Calculated properties

WZrSi2O8 [Pm], on the lattice of WGeSi2O8
functional: BLYP
D(E) averaged from about 0.4 eV below to about 0.4 eV above EF: 0.199 states/eV per atom

ZrS2, atomically thin sheet, +1.5% uniaxial strain along a shortest lattice vector, other dimensions held
functional: GGA-PBE
E_vac − E_CBM: 5.23 eV

HfNi2Si2 [I4/mmm, tetragonal]
functional: GGA-PBE
unit cell dimension a: 3.752 Å
lattice parameter c: 9.689 Å
calculated density: 8.570 g/cm3
⟨dNN⟩: 2.391 Å

VMoTe4, sheet
functional: r2SCAN meta-GGA
calculated energy band gap: 0.00 eV

BaCuB2O5 [C2, monoclinic]
functional: SCAN
total magnetic moment per atom: 0.11 μB/atom

TaMo3S8 [P-6m2, hexagonal], -0.5% biaxial strain in the (0001) plane
functional: GFN1-xTB (tight binding)
remark: doubtful: it relaxed to a cell whose proportions differ from the given one's by over 8%
V/N: 17.5 Å³/atom

Ge5SSeTe3 [I4mm, tetragonal]
functional: HSE06 hybrid DFT
calculated energy band gap: 0.59 eV

Sn3N4 [I-43d, cubic]
functional: r2SCAN meta-GGA
energy difference ΔE with respect to the P63/m phase: 17.18 meV atom⁻¹

Cd4Hg2SSe5 [P3m1, trigonal]
functional: PET-OMAD-S (machine-learned potential)
formation energy: -0.45 eV atom⁻¹

LaBiFe2O6 [R3, rhombohedral], -1.6% biaxial strain in the (0001) plane
functional: HSE06 hybrid DFT
calculated energy band gap: 2.33 eV
experiment: unstrained LaBiFe2O6 (orthorhombic perovskite, Pnma): band gap 2.17 eV (ceramic, UV-Vis-NIR diffuse reflectance)

BaVO3 [Pm-3m, cubic]
functional: GGA-PBE
V/N: 12.6 Å³/atom

TaVO5 [Cmcm, orthorhombic]
functional: GGA-PBEsol
V/N: 15.9 Å³/atom
experiment: TaVO5 (Pnma): volume 16.19 Å³/atom (diffraction)